RbSrIrH6 (space group F-43m)
functional: HSE12
calculated bandgap energy: 4.87 eV

LaSc2Ga3 (space group P4/mmm), -0.8% (001) biaxial strain
functional: PET-OMAD-S (machine-learned potential)
mean atomic volume: 20.2 Å³/atom

CaCrMnP2 (space group I-4m2), (100) in-plane biaxial strain of +3%, no out-of-plane cell relaxation
functional: PBEsol
lowest optical phonon frequency at Γ (imaginary shown as negative): 164.7 cm⁻¹

K2PdH6 (space group Fm-3m)
functional: r2SCAN
lowest optical phonon frequency at Γ (imaginary shown as negative): 117.9 cm⁻¹
orientationally averaged electronic relative permittivity ε_r,∞: 2.750
mean long-wavelength refractive index: 1.658
birefringence Δn (n_e − n_o): 0.000

hcp Ir (space group P63/mmc), +3.6% biaxial strain in the (11-20) plane
functional: optB88-vdW
mean atomic volume: 15.5 Å³/atom
measured: unstrained Ir (Fm-3m): volume = 14.15 Å³/atom (diffraction)

Sr2Ag3Al (space group Cm)
functional: PBEsol
bulk elastic modulus: 49 GPa

CoRu3Sn8 (space group P422)
functional: optB86b-vdW
remark: doubtful: it includes the strain energy of another functional's geometry
ΔE_f: -0.14 eV/atom

CdGeP2 chalcopyrite
functional: SevenNet-l3i5 (machine-learned potential)
ΔE_f: -0.11 eV/atom
measured: formation enthalpy = -97.2 kJ/mol

TaVMo2 (space group C2/m)
functional: HSE06
calculated bandgap energy: 0.00 eV

Al3N2As (space group P3m1)
functional: TPSS
ΔE_f: -0.76 eV/atom

Mg2CdO3 (space group Immm)
functional: optB88-vdW
calculated lowest direct bandgap: 2.476 eV

ScPt2In (space group P4/mmm)
functional: PET-OMAD-S (machine-learned potential)
remark: without LO-TO splitting
maximum zone-center phonon frequency (no LO-TO splitting): 283 cm⁻¹

LiH2I (space group P2_1/m)
functional: rVV10
calculated bandgap energy: 4.38 eV

CdHg2ZnS3Se (space group Pm)
functional: PBEsol
transverse elastic wave velocity in the polycrystal: 1.700 km/s
elastic Debye temperature θ_D: 196.8 K

Sr2PdGa3 (space group Pmm2)
functional: r2SCAN
a-axis length: 4.337 Å
lattice parameter b: 4.618 Å
lattice parameter c: 7.548 Å
density: 5.391 g/cc
average nearest-neighbor distance: 2.797 Å

Ga2SnS (space group I-42d)
functional: LDA
remark: doubtful: it includes the strain energy of another functional's geometry
ΔE_f: -0.25 eV/atom

CaAl3Au4 (space group P4/mmm)
functional: BEEF-vdW
density of states N(E) averaged over approximately E_F ± 0.2 eV: 0.369 states/eV per atom

CaGeF6 (space group Fm-3m), at 4 GPa
functional: LDA
mean atomic volume: 15.1 Å³/atom

Cs2SrMgBi2 (space group P-4m2)
functional: r2SCAN
ΔE_f: -0.75 eV/atom

YCs2BiSeS3 (space group Pm)
functional: r2SCAN
mean atomic volume: 30.8 Å³/atom

BaPbCu4O6 (space group C2/m)
functional: HSE06
elastic Debye temperature θ_D: 344.4 K

Bi3SbSe6 (space group R3m)
functional: optB88-vdW
lowest optical phonon frequency at Γ (imaginary shown as negative): 18.65 cm⁻¹

scheelite-type ScVO4 (space group I41/a), -0.75% biaxial strain in the (001) plane
functional: WC
calculated lowest direct bandgap: 2.333 eV
measured: unstrained ScVO4 (I41/amd): optical gap = 3.49 eV (77 K, lowest band of the luminescence excitation spectrum)

VWMoSi6 (space group Fmm2)
functional: r2SCAN
mean atomic volume: 13.1 Å³/atom

HfZrCu (space group P4/nmm)
functional: r2SCAN
density: 9.754 g/cc
average nearest-neighbor distance: 2.829 Å
a-axis length: 3.186 Å
lattice parameter c: 11.18 Å
average distance from the Zr site to its 14 nearest neighbors: 3.159 Å

zinc blende MgTe
functional: LDA
orientationally averaged electronic relative permittivity ε_r,∞: 5.655
mean long-wavelength refractive index: 2.378
birefringence Δn (n_e − n_o): 0.000

KRb2ScCl6 (space group R-3)
functional: PBEsol
low-frequency dielectric constant: 7.3

CsKSeS (space group P3m1)
functional: WC
mean atomic volume: 36.6 Å³/atom

Y2GeMoO8 (space group I-4)
functional: DD-RSH-CAM
calculated bandgap energy: 5.30 eV

Rb2PdF3Br (space group Amm2)
functional: PBEsol
low-frequency dielectric constant: 6.0

HgZnGe2Bi4 (space group I-4)
functional: SevenNet-l3i5 (machine-learned potential)
ΔE_f: 0.15 eV/atom

Ge, under an applied pressure of 3 GPa
functional: r2SCAN+D3(BJ)
mean atomic volume: 21.8 Å³/atom
measured: Ge (Fd-3m) at ambient pressure: volume = 22.63 Å³/atom (diffraction)